Computed values

With AMSET without the carriers' screening of phonons (r2SCAN's bands fitted to HSE06's, with spin-orbit coupling), we obtain for ordered TlSe0.5S0.5 [Fmmm] (temperature: 600, bands: hse06, carriers: holes, doping: 19) a mobility of holes at 600 K by AMSET of 13 cm²/(V s), a mobility of holes at 600 K by AMSET along the second-best axis of 8 cm²/(V s), a share of polar phonons in the pure crystal's scattering of holes at 600 K of 94 %, a rate at which polar phonons scatter holes in the pure crystal at 600 K of 286.7 per ps, a mobility with 10¹⁹ holes per cm³ at 600 K by AMSET of 12 cm²/(V s) and a conductivity with 10¹⁹ holes per cm³ at 600 K by AMSET of 20 S/cm.

Calculations on Ba3GaN3HF [P-1] with r2SCAN with the gap of HSE06, with independent particles yield a film's extinction coefficient k at 193 nm of 1.05 and a film's refractive index n at 193 nm of 2.16.

Calculations on CaZn2Ti2Nb2O12 [R-3] with HSE06 yield a calculated least direct gap of 5.06 eV, a calculated band gap with spin-orbit coupling of 5.05 eV, a density of 4.81 g/cm³ and an energy above competing phases of 33 meV/atom.

With r2SCAN, from the optical spectrum, we obtain for Zr2CN [I4_1/amd] a plasma energy of the free electrons of 5.91 eV.

With r²SCAN, we obtain for SrRuO3 (monostrontium ruthenate) [Cmcm] a bulk modulus of 168 GPa. In the lab, SrRuO3 (orthorhombic perovskite, Pnma) shows a bulk modulus of 192 GPa (powder, 300 K, high-pressure XRD equation of state).

Calculations on MnAlSi(1 1 2) surface [P4/nmm] with r²SCAN yield a surface energy of 1.7 J/m2.

With r²SCAN, we obtain for VTcSi [P-62m] a shear modulus of 112 GPa and a Young's modulus of 289 GPa.

Calculations on KBaNb2O5F [P4/mmm] with r²SCAN yield a density of 5.59 g/cm³, an energy above competing phases of 76 meV/atom, a cohesive energy of 6.05 eV/atom and a states at Fermi level of 0.19 per eV per atom.